Computed values

* Co5Cu (space group P-6m2), +3% biaxial strain in the (0001) plane: DFT (LDA) electronic DOS in a window of about ±0.2 eV centered on the Fermi energy 0.853 states/eV per atom, spin polarisation near the Fermi level -57.95 %, largest single-site spin moment (m_max) 1.602 Bohr magnetons
* orthorhombic RuNbO₄ (space group No. 65): DFT (LDA) electronic DOS in a window of about ±0.2 eV centered on the Fermi energy 0.667 states/eV per atom
* cubic Mn₃Pt (space group No. 221), in the PtNi₃ lattice: LAK electronic DOS in a window of about ±0.2 eV centered on the Fermi energy 0.689 states/eV per atom, spin polarisation near the Fermi level -34.87 %, largest single-site spin moment (m_max) 3.687 Bohr magnetons [experimental value: Mn3Pt (Pm-3m): ordered moment 3 μB (for Mn, give or take 0.3, at 77 K, by neutron diffraction, on a powder)]
* cubic perovskite NbSrO₃ (space group No. 221): DFT-r2SCAN electronic DOS in a window of about ±0.2 eV centered on the Fermi energy 0.241 states/eV per atom, isotropic shear modulus μ (Hill approximation) 88.65 GPa, Young's modulus (Voigt–Reuss–Hill average) 230.1 GPa, C11 369.0 GPa, C12 100.3 GPa, C44 66.72 GPa
* tetragonal AlCuTi₂ (space group No. 123), strained +1.8% in shear between [001] and [110]: DFT (LDA) electronic DOS in a window of about ±0.2 eV centered on the Fermi energy 1.006 states/eV per atom
* monoclinic Sn₄SiGe₃ (space group No. 8), (001) in-plane biaxial strain of +3%, no out-of-plane cell relaxation: PW91 electronic DOS in a window of about ±0.2 eV centered on the Fermi energy 0.130 states/eV per atom, E_strained − E_unstrained 17.19 meV per atom, half-trace of the in-plane stress tensor (compression negative) 2.888 GPa
* Nb4AlN5 (space group C2/m), -1% biaxial strain in the (100) plane: AM05 electronic DOS in a window of about ±0.2 eV centered on the Fermi energy 0.336 states/eV per atom
* orthorhombic BeGeCTe (space group No. 24): DFT-r2SCAN (remark: doubtful) electronic DOS in a window of about ±0.2 eV centered on the Fermi energy 0.085 states/eV per atom
* tetragonal AlIn₃ (space group No. 123): DFT-r2SCAN electronic DOS in a window of about ±0.2 eV centered on the Fermi energy 0.467 states/eV per atom, ⟨vF⟩ 10.33 10⁵ m/s
* orthorhombic TaSi (space group No. 65): DFT-r2SCAN electronic DOS in a window of about ±0.2 eV centered on the Fermi energy 0.387 states/eV per atom, ⟨vF⟩ 8.814 10⁵ m/s
* trigonal CuNiCo (space group No. 156), -2.4% [112̄0] uniaxial strain: DFT-PBE electronic DOS in a window of about ±0.2 eV centered on the Fermi energy 1.111 states/eV per atom, ⟨vF⟩ 2.927 10⁵ m/s, spin polarisation near the Fermi level -68.94 %, largest single-site spin moment (m_max) 1.652 Bohr magnetons, E_strained − E_unstrained 4.983 meV per atom, axial stress under uniaxial loading (tensile positive) -6.007 GPa
* rhombohedral Cd₂SSe (space group No. 166): vdW-DF-cx (remark: doubtful) electronic DOS in a window of about ±0.2 eV centered on the Fermi energy 0.123 states/eV per atom
* RuMoGeSi3 (space group P4mm): DFT-r2SCAN electronic DOS in a window of about ±0.2 eV centered on the Fermi energy 0.394 states/eV per atom
* trigonal Ti₂S₃Se (space group No. 156): DFT-PBEsol electronic DOS in a window of about ±0.2 eV centered on the Fermi energy 0.248 states/eV per atom
* monoclinic PtTaSe₄ (space group No. 10), at 6 GPa: DFT-PBEsol electronic DOS in a window of about ±0.2 eV centered on the Fermi energy 0.591 states/eV per atom
* hexagonal NbSTe (space group No. 187): r2SCAN+D3(BJ) electronic DOS in a window of about ±0.2 eV centered on the Fermi energy 1.099 states/eV per atom
* cubic perovskite MoBaO₃ (space group No. 221): AM05 (remark: doubtful: the k-mesh, or the interpolation on it, may be too coarse) electronic DOS in a window of about ±0.2 eV centered on the Fermi energy 0.369 states/eV per atom
* hexagonal InNi₄Ge (space group No. 187): DFT-PBEsol electronic DOS in a window of about ±0.2 eV centered on the Fermi energy 0.588 states/eV per atom
* Ni: DFT-PBE electronic DOS in a window of about ±0.2 eV centered on the Fermi energy 1.588 states/eV per atom, ⟨vF⟩ 2.962 10⁵ m/s, spin polarisation near the Fermi level -78.97 %, largest single-site spin moment (m_max) 0.680 Bohr magnetons [experimental value: ordered moment 0.62 μB (for Ni, neutron scattering)]
* trigonal Zr₂Si₃C₃Sn₂ (space group No. 156), at 2 GPa: DFT-r2SCAN electronic DOS in a window of about ±0.2 eV centered on the Fermi energy 0.491 states/eV per atom
* RuRhCo6 (space group Pmm2), +5.4% shear strain between [010] and [001]: DFT-r2SCAN electronic DOS in a window of about ±0.2 eV centered on the Fermi energy 0.956 states/eV per atom, spin polarisation near the Fermi level -35.39 %, largest single-site spin moment (m_max) 1.906 Bohr magnetons
* cubic Ta₂Ni (space group No. 225), +1.6% [001] uniaxial strain: LAK electronic DOS in a window of about ±0.2 eV centered on the Fermi energy 1.160 states/eV per atom
* orthorhombic ScB₂N₃ (space group No. 42), in the AlB₂N₃ lattice: DFT (LDA) electronic DOS in a window of about ±0.2 eV centered on the Fermi energy 0.190 states/eV per atom
* hexagonal SnS (space group No. 186): rev-vdW-DF2 electronic DOS in a window of about ±0.2 eV centered on the Fermi energy 0.077 states/eV per atom